Computed values

| crystal | symmetry | case | theory | remark | result | observed |
|---|---|---|---|---|---|---|
| Pt3TeS3Se2 | P3m1 | - | r²SCAN+D3(BJ) | - | lattice constant a 3.698 Å; lattice constant c 15.26 Å | - |
| AgCu2PS4 | Pmn21 | Ca substituting for Ag, 1 in 4 | r2SCAN | - | lattice constant a 7.739 Å; lattice constant b 6.455 Å; lattice constant c 6.082 Å; mean distance from the doped site to its 4 nearest neighbours 2.750 Å; change in volume per atom 2.840 % | - |
| Heusler MnFe2Si | - | magnesium replacing silicon (Mg_Si), on 1 of 8 sublattice sites | r2SCAN | doubtful | lattice constant a 5.586 Å; mean distance from the doped site to its 8 nearest neighbours 2.532 Å; change in volume per atom 2.084 % | - |
| Al3P2Sb | P3m1 | arsenic replacing phosphorus (As_P) (site 1 of 2), on 1 of 18 sublattice sites | r2SCAN | - | lattice constant a 4.037 Å; lattice constant c 9.940 Å; mean distance from the doped site to its 4 nearest neighbours 2.482 Å; change in volume per atom 0.390 % | - |
| AgNCO | P2_1/m | - | rev-vdW-DF2 | doubtful | lattice constant a 3.910 Å | a = 5.474, b = 6.378, c = 3.417 Å (neutron powder diffraction, on the paper's own axes) |
| Ca2BiTaO6 | R-3 | - | r2SCAN | - | lattice constant a 5.866 Å; lattice constant c 14.16 Å | - |
| BaIr2Sn2 | Cmme | gallium replacing tin (Ga_Sn) (4-fold site), on 1 of 12 sublattice sites | r2SCAN | - | lattice constant a 6.463 Å; lattice constant b 6.460 Å; lattice constant c 11.03 Å; mean distance from the doped site to its 4 nearest neighbours 2.605 Å; change in volume per atom -1.065 % | - |
| SrLaAsSe | R3m | bromine replacing selenium (Br_Se), on 1 of 7 sublattice sites | r2SCAN | - | lattice constant a 4.418 Å; lattice constant c 21.70 Å; mean distance from the doped site to its 6 nearest neighbours 3.275 Å; change in volume per atom -0.087 % | - |
| Ir2B3 | P6_3/mmc | - | r2SCAN | - | lattice constant a 3.112 Å; lattice constant c 12.11 Å; density 13.63 g/cm³; mean distance to the nearest neighbour 2.125 Å; shortest distance between two atoms 2.033 Å | - |
| Au5Ag4 | I4/mmm | - | r2SCAN | - | lattice constant a 8.743 Å; lattice constant c 4.090 Å | - |
| Ga5Al2Sb7 | I-4m2 | germanium replacing antimony (Ge_Sb) (site 4 of 4), on 1 of 14 sublattice sites | r2SCAN | - | lattice constant a 4.331 Å; lattice constant c 42.64 Å; mean distance from the doped site to its 4 nearest neighbours 2.469 Å; change in volume per atom -1.568 % | - |
| PdCo3SiGe3 | Cm | Cu substituting for Pd, 1 in 4 | r2SCAN | - | lattice constant a 11.66 Å; lattice constant b 3.621 Å; lattice constant c 5.344 Å; mean distance from the doped site to its nearest neighbour 2.247 Å; change in volume per atom -0.670 % | - |
| IrRhNi2Al4 | P4/mmm | - | PBEsol | - | lattice constant a 2.937 Å; lattice constant c 11.62 Å | - |
| AgPd2AuO4 | P2/m | nitrogen replacing oxygen (N_O) (3-fold site), on 1 of 12 sublattice sites | r2SCAN | - | lattice constant a 6.314 Å; lattice constant b 3.036 Å; lattice constant c 6.361 Å; mean distance from the doped site to its 3 nearest neighbours 1.953 Å; change in volume per atom 0.160 % | - |
| Al2Te5 | P-1 | - | HSE06+D3 | - | lattice constant a 13.96 Å; lattice constant b 4.144 Å; lattice constant c 10.04 Å; density 4.976 g/cm³; mean distance to the nearest neighbour 2.653 Å; mean distance from Al to its 4 nearest neighbours 2.644 Å | - |
| cubic CdO2 | - | fluorine replacing oxygen (F_O), on 1 of 16 sublattice sites | r2SCAN | - | lattice constant a 5.345 Å; mean distance from the doped site to its nearest neighbour 2.206 Å; change in volume per atom 0.789 % | - |
| NbW3Se5Te3 | P1 | sulfur replacing selenium (S_Se) (site 5 of 5), on 1 of 10 sublattice sites | r²SCAN+rVV10 | - | lattice constant a 3.419 Å; lattice constant b 5.926 Å; lattice constant c 13.87 Å; mean distance from the doped site to its 3 nearest neighbours 2.434 Å; change in volume per atom -0.658 % | - |
| Mg8Ga | I4/mmm | - | r2SCAN | - | lattice constant a 9.340 Å; lattice constant c 4.414 Å; density 2.279 g/cm³; mean distance to the nearest neighbour 3.043 Å; mean distance from Mg to its 12 nearest neighbours 3.122 Å | - |
| BeZnS2 | Pna2_1 | - | r2SCAN | - | lattice constant a 6.238 Å; lattice constant b 7.253 Å; lattice constant c 5.949 Å | - |
| ScZn2BiO6 | R3 | gold replacing zinc (Au_Zn) (site 2 of 2), on 1 of 8 sublattice sites | r2SCAN | - | lattice constant a 5.363 Å; lattice constant c 14.30 Å; mean distance from the doped site to its 3 nearest neighbours 2.199 Å; change in volume per atom 1.784 % | - |
| La2Sn2O7 | Fd-3m | rhodium replacing tin (Rh_Sn), on 1 of 8 sublattice sites | HSE06 | - | lattice constant a 10.67 Å; mean distance from the doped site to its 6 nearest neighbours 2.019 Å; change in volume per atom -0.897 % | - |
| IrCo5Al6 | C2/m | copper replacing cobalt (Cu_Co) (site 1 of 3), on 1 of 15 sublattice sites | PBEsol | - | lattice constant a 4.052 Å; lattice constant b 12.14 Å; lattice constant c 5.732 Å; mean distance from the doped site to its 8 nearest neighbours 2.508 Å; change in volume per atom 0.791 % | - |
| TiNbO4 | Cm | N substituting for O (site 7 of 9), 4.17% N | r2SCAN | - | lattice constant a 8.944 Å; lattice constant b 6.707 Å; lattice constant c 7.276 Å; mean distance from the doped site to its 3 nearest neighbours 1.983 Å; change in volume per atom 0.334 % | - |
| IrRh4 | I4/m | - | r2SCAN | - | lattice constant a 6.022 Å; lattice constant c 3.806 Å; density 14.53 g/cm³; mean distance to the nearest neighbour 2.681 Å; shortest distance between two atoms 2.679 Å | - |